Simulation summary

## AgIn₃Sb₂Te₂ (P4̄m2, no. 115)
r²SCAN+rVV10 results
dE_g/dP: 80.7 meV/GPa
calculated volumetric deformation potential of the energy gap: -3.63 eV
calculated rate of change of the minimum vertical gap with the natural logarithm of volume: -3.63 eV
K: 45.0 GPa

## La2CuRhO6 (R-3)
DFT-r2SCAN results
dE_g/dP: 5.3 meV/GPa
calculated volumetric deformation potential of the energy gap: -0.93 eV
calculated rate of change of the minimum vertical gap with the natural logarithm of volume: -1.01 eV
d(log moment)/d(log volume): 0.04
K: 175 GPa

## Na3TeF (Pm-3m)
DFT-r2SCAN results
dE_g/dP: 148 meV/GPa
calculated volumetric deformation potential of the energy gap: -4.87 eV
calculated rate of change of the minimum vertical gap with the natural logarithm of volume: -4.99 eV
K: 33.0 GPa

## RbSnS₄ (P2₁/c, no. 14)
r²SCAN+rVV10 results
dE_g/dP: -8.9 meV/GPa
calculated volumetric deformation potential of the energy gap: 0.18 eV
calculated rate of change of the minimum vertical gap with the natural logarithm of volume: 0.14 eV
K: 20.1 GPa

## Mg₃CrN₄ (Pmn2₁, no. 31)
DFT-r2SCAN results
dE_g/dP: 14.4 meV/GPa
calculated volumetric deformation potential of the energy gap: -1.93 eV
calculated rate of change of the minimum vertical gap with the natural logarithm of volume: -1.40 eV
K: 134 GPa

## Ba₂SrBN₃ (P4/mmm, no. 123)
DFT-r2SCAN results
dE_g/dP: -39.9 meV/GPa
calculated volumetric deformation potential of the energy gap: 2.60 eV
calculated rate of change of the minimum vertical gap with the natural logarithm of volume: 2.68 eV
K: 65.0 GPa

## BaLaCoTaO₆ (Cm, no. 8)
r²SCAN+U results
dE_g/dP: -17.7 meV/GPa
calculated volumetric deformation potential of the energy gap: 2.67 eV
calculated rate of change of the minimum vertical gap with the natural logarithm of volume: 2.27 eV
d(log moment)/d(log volume): 0.00
K: 151 GPa

## Ba2Fe2P2N (C2/m)
DFT-r2SCAN results
dE_g/dP: -47.2 meV/GPa
calculated volumetric deformation potential of the energy gap: 2.76 eV
calculated rate of change of the minimum vertical gap with the natural logarithm of volume: 1.90 eV
d(log moment)/d(log volume): 0.54
K: 58.4 GPa

## Cs₂LiRhH₆ (P3̄m1, no. 164)
DFT-r2SCAN results
dE_g/dP: 64.1 meV/GPa
calculated volumetric deformation potential of the energy gap: -1.13 eV
calculated rate of change of the minimum vertical gap with the natural logarithm of volume: -1.13 eV
K: 17.7 GPa

## Li₂C₅O₅·2H₂O (C2/c, no. 15)
r²SCAN+rVV10 results
dE_g/dP: -39.6 meV/GPa
calculated volumetric deformation potential of the energy gap: 1.03 eV
calculated rate of change of the minimum vertical gap with the natural logarithm of volume: 1.91 eV
K: 26.0 GPa

## CaSn₂O₅ (Cmcm, no. 63)
DFT-r2SCAN results
dE_g/dP: 51.3 meV/GPa
calculated volumetric deformation potential of the energy gap: -7.34 eV
calculated rate of change of the minimum vertical gap with the natural logarithm of volume: -7.40 eV
K: 143 GPa

## ordered Hf₀.₅Zr₀.₅Se₃ (Pm, no. 6)
r²SCAN+rVV10 results
dE_g/dP: -139 meV/GPa
calculated volumetric deformation potential of the energy gap: 4.86 eV
calculated rate of change of the minimum vertical gap with the natural logarithm of volume: 4.39 eV
K: 35.0 GPa

## CaBiO₃ (C2/c, no. 15)
DFT-r2SCAN results
dE_g/dP: 7.6 meV/GPa
calculated volumetric deformation potential of the energy gap: -0.92 eV
calculated rate of change of the minimum vertical gap with the natural logarithm of volume: -1.36 eV
K: 120 GPa

## BN (P6₃/mmc, no. 194)
r²SCAN+rVV10 results
dE_g/dP: -196 meV/GPa
calculated volumetric deformation potential of the energy gap: 5.85 eV
calculated rate of change of the minimum vertical gap with the natural logarithm of volume: 4.51 eV
K: 29.9 GPa
experiment: pressure slope of the gap = -36 meV/GPa (for the indirect gap, from the optical absorption edge), bulk modulus = 36.5 GPa (hexagonal)

## La3B2N5 (P21/c)
DFT-r2SCAN results
dE_g/dP: -5.5 meV/GPa
calculated volumetric deformation potential of the energy gap: 0.72 eV
calculated rate of change of the minimum vertical gap with the natural logarithm of volume: 0.74 eV
K: 130 GPa

## Ca₄MnO₅ (I4/m, no. 87)
r²SCAN+U results
dE_g/dP: -29.1 meV/GPa
calculated volumetric deformation potential of the energy gap: 3.58 eV
calculated rate of change of the minimum vertical gap with the natural logarithm of volume: 3.60 eV
d(log moment)/d(log volume): 0.04
K: 123 GPa

## Ba₄TiAs₄ (P4̄3n, no. 218)
r²SCAN+rVV10 results
dE_g/dP: -27.3 meV/GPa
calculated volumetric deformation potential of the energy gap: 1.14 eV
calculated rate of change of the minimum vertical gap with the natural logarithm of volume: 1.14 eV
K: 41.9 GPa

## C₄H₂N₅O₆Rb (Pc, no. 7)
r²SCAN+rVV10 results
dE_g/dP: -34.3 meV/GPa
calculated volumetric deformation potential of the energy gap: 0.72 eV
calculated rate of change of the minimum vertical gap with the natural logarithm of volume: 0.81 eV
K: 20.9 GPa

## Cs2EuNb6Br18 (R-3)
r²SCAN+rVV10 results
dE_g/dP: -20.7 meV/GPa
calculated volumetric deformation potential of the energy gap: 0.51 eV
calculated rate of change of the minimum vertical gap with the natural logarithm of volume: 0.51 eV
d(log moment)/d(log volume): -0.02
K: 24.5 GPa

## ordered spinel Li₂MgMn₃O₈
r²SCAN+U results
dE_g/dP: 17.5 meV/GPa
calculated volumetric deformation potential of the energy gap: -2.32 eV
calculated rate of change of the minimum vertical gap with the natural logarithm of volume: -1.54 eV
d(log moment)/d(log volume): 0.37
K: 133 GPa

## Ba₂SnTe₂Se₂ (P2₁/m, no. 11)
r²SCAN+rVV10 results
dE_g/dP: -128 meV/GPa
calculated volumetric deformation potential of the energy gap: 3.68 eV
calculated rate of change of the minimum vertical gap with the natural logarithm of volume: 1.46 eV
K: 28.7 GPa

## CdBeTe₂ (Pmn2₁, no. 31)
r²SCAN+rVV10 results
dE_g/dP: -71.1 meV/GPa
calculated volumetric deformation potential of the energy gap: 3.48 eV
calculated rate of change of the minimum vertical gap with the natural logarithm of volume: 3.30 eV
K: 49.0 GPa

## K5TlBr6 (C2/m)
r²SCAN+rVV10 results
dE_g/dP: 5.9 meV/GPa
calculated volumetric deformation potential of the energy gap: -0.11 eV
calculated rate of change of the minimum vertical gap with the natural logarithm of volume: -0.11 eV
K: 18.4 GPa

## Sr₆NbO₈ (Fm3̄m, no. 225)
DFT-r2SCAN results
dE_g/dP: -15.2 meV/GPa
calculated volumetric deformation potential of the energy gap: 1.43 eV
calculated rate of change of the minimum vertical gap with the natural logarithm of volume: 0.81 eV
d(log moment)/d(log volume): 0.18
K: 93.7 GPa

## Cs₂WS₄ (Pnma, no. 62)
r²SCAN+rVV10 results
dE_g/dP: -33.6 meV/GPa
calculated volumetric deformation potential of the energy gap: 0.57 eV
calculated rate of change of the minimum vertical gap with the natural logarithm of volume: 0.57 eV
K: 17.1 GPa

## PaO₂I (Cmcm, no. 63)
r²SCAN+rVV10 results
dE_g/dP: 35.2 meV/GPa
calculated volumetric deformation potential of the energy gap: -1.13 eV
calculated rate of change of the minimum vertical gap with the natural logarithm of volume: -0.04 eV
K: 32.1 GPa

## AgAlSnSe₄ (I4̄, no. 82)
r²SCAN+rVV10 results
dE_g/dP: 12.7 meV/GPa
calculated volumetric deformation potential of the energy gap: -0.44 eV
calculated rate of change of the minimum vertical gap with the natural logarithm of volume: -0.44 eV
K: 34.6 GPa

## C₁₂H₈Br₂N₄Ni (Fdd2, no. 43)
r²SCAN+rVV10 results
dE_g/dP: -93.2 meV/GPa
calculated volumetric deformation potential of the energy gap: 1.30 eV
calculated rate of change of the minimum vertical gap with the natural logarithm of volume: 1.85 eV
d(log moment)/d(log volume): 0.01
K: 13.9 GPa

## Y₄NiCr₃O₁₂ (P1̄, no. 2)
r²SCAN+U results
dE_g/dP: -13.5 meV/GPa
calculated volumetric deformation potential of the energy gap: 2.67 eV
calculated rate of change of the minimum vertical gap with the natural logarithm of volume: 2.90 eV
d(log moment)/d(log volume): 0.20
K: 198 GPa

## Sr₆Ta₂O₁₁ (P1, no. 1)
DFT-r2SCAN results
dE_g/dP: 28.3 meV/GPa
calculated volumetric deformation potential of the energy gap: -2.81 eV
calculated rate of change of the minimum vertical gap with the natural logarithm of volume: -2.81 eV
K: 99.4 GPa

## GaAlCr₂O₆ (R3, no. 146)
r²SCAN+U results
dE_g/dP: 12.3 meV/GPa
calculated volumetric deformation potential of the energy gap: -2.92 eV
calculated rate of change of the minimum vertical gap with the natural logarithm of volume: -3.01 eV
d(log moment)/d(log volume): 0.16
K: 238 GPa

## C₁₆H₁₀O₁₀Zn₂ (P1̄, no. 2)
r²SCAN+rVV10 results
dE_g/dP: -91.7 meV/GPa
calculated volumetric deformation potential of the energy gap: 1.98 eV
calculated rate of change of the minimum vertical gap with the natural logarithm of volume: 2.03 eV
K: 21.6 GPa